Simulation summary

rock-salt PbTe / optB88-vdW / volume per atom 35.8 Å^3/atom [experimental value: volume 33.60 Å³/atom (diffraction)]
MgHfH3 (space group Cmcm) / PW91 / calculated energy gap 0.00 eV
Ta2SiS2, sheet / PBE+rVV10L / DOS within ~0.2 eV of E_F 0.347 states/eV per atom
Cs2SnSiO4 (space group P-3m1) / PW91 / formation energy -1.29 eV/atom
SnSi3 (space group P3m1), on the lattice of GeSi3 / LDA / DOS within ~0.2 eV of E_F 0.115 states/eV per atom
Cs2Pt3S2Se2 (space group Fmm2), +3% uniaxial strain along [100], other dimensions held / PBEsol / lowest optical-branch frequency at the BZ center (negative for an imaginary mode) 41.81 cm-1
cubic LaAlO3 (space group Pm-3m) / PBE+D3(BJ) (remark: doubtful: it includes the strain energy of another functional's geometry) / formation energy -3.36 eV/atom [experimental value: La2Al2O6 (R-3c): formation enthalpy -3588 kJ/mol (298 K)]
Si4GeSn3 (space group Cmm2), -0.8% biaxial strain in the (001) plane / PBEsol / volume per atom 25.1 Å^3/atom
PtAu (space group R-3m), +0.8% biaxial strain in the (0001) plane / optB88-vdW / DOS within ~0.2 eV of E_F 0.613 states/eV per atom / average Fermi velocity 6.097 10⁵ m/s
TiO2 (space group P6222) / r2SCAN / ρ 2.234 g/cm3 / ⟨d_NN⟩ 1.812 Å / lattice constant a 5.720 Å / c 6.286 Å / mean Ti-site bond distance (CN = 4) 1.812 Å [experimental value: TiO2 (phase not stated): density 4.2 g/cm³ (300 K)]
Ti3In2MnO9 (space group C2/m) / PBE+U / formation energy -2.69 eV/atom
In6GaAlN8 (space group Pm), -0.5% biaxial strain in the (001) plane / PBE / lattice constant a 5.994 Å / cell length b 3.460 Å / c 11.38 Å / ρ 6.318 g/cm3 / ⟨d_NN⟩ 2.074 Å / smallest first-neighbour distance of aluminum 1.885 Å
Tl2ZnTiS4 (space group C2/m) / r2SCAN / volume per atom 21.8 Å^3/atom
Sn3Ge2 (space group R-3m) / MACE-MPA-0 (machine-learned potential) (remark: doubtful: it includes the strain energy of another functional's geometry) / formation energy 0.20 eV/atom
ZnFeO2 (space group Pmmm), on the lattice of CdFeO2 / PBE / DOS within ~0.4 eV of E_F 0.665 states/eV per atom / largest on-site spin moment 3.560 μ_B
cubic BP, +0.8% biaxial strain in the (001) plane / GFN1-xTB (tight binding) / volume per atom 12.1 Å^3/atom [experimental value: unstrained BP (F-43m): volume 11.77 Å³/atom (diffraction)]
CaMg9Co2 (space group P6/mmm) / LDA (remark: doubtful: it includes the strain energy of another functional's geometry) / formation energy 0.08 eV/atom
InGaS3 (space group R3c), +3% shear strain between [11-20] and [1-100] / PBE / ⟨d_NN⟩ 2.425 Å / smallest first-neighbour distance of gallium 2.375 Å / maximum first-shell Ga–neighbour separation r_max 2.732 Å
SiGe (space group P-6m2), +1.6% biaxial strain in the (0001) plane / MACE-MPA-0 (machine-learned potential) / volume per atom 22.4 Å^3/atom
TiSi (space group Cmmm), +2.25% shear strain between [010] and [001] / PBEsol / ⟨d_NN⟩ 2.616 Å / smallest first-neighbour distance of titanium 2.616 Å / maximum first-shell Ti–neighbour separation r_max 2.833 Å
Ba2TiSnO6 (space group Pmm2) / rigid-ion Morse (force field) (remark: doubtful) / volume per atom 13.4 Å^3/atom
Y2Ni12As7 (space group P-6) / PBE / net magnetic moment μ 0.00 μB/atom
Sc2InGaSe6 (space group R3) / HSEsol / calculated minimum direct energy gap 1.234 eV
W2SeTe3 (space group P-6m2) / LDA / B_0 57 GPa
Sr3CoRuO6 (space group C2/c) / PBE+U / lattice constant a 9.419 Å / cell length b 9.751 Å / c 6.651 Å / conventional-cell β 94.00 degrees
RbLiSO4 (space group P63) / PBE / m_e* 0.57 m_e
B20 FeSi / HSEsol (remark: doubtful: the step to a band edge, which was taken from another method's bands, may not hold here) / calculated minimum direct energy gap 1.385 eV [experimental value: smallest direct gap 0.07 eV (cubic FeSi (B20), single crystal, 7 K, spectroscopic ellipsometry)]
AgHgN (space group P-6m2) / SevenNet-l3i5 (machine-learned potential) / volume per atom 19.6 Å^3/atom
KLaZr2O6 (space group P4/mmm), at 10 GPa / PBEsol / volumetric strain -5.225 %
MgLu2Ta (space group Fm-3m) / PBEsol / formation energy 0.35 eV/atom
Sr4Ti3O10 (space group I4/mmm), +1.6% uniaxial strain along [100] / PBEsol / volume per atom 12.6 Å^3/atom
Ti3CoSi3Ge (space group Pm) / PBEsol / DOS within ~0.2 eV of E_F 0.613 states/eV per atom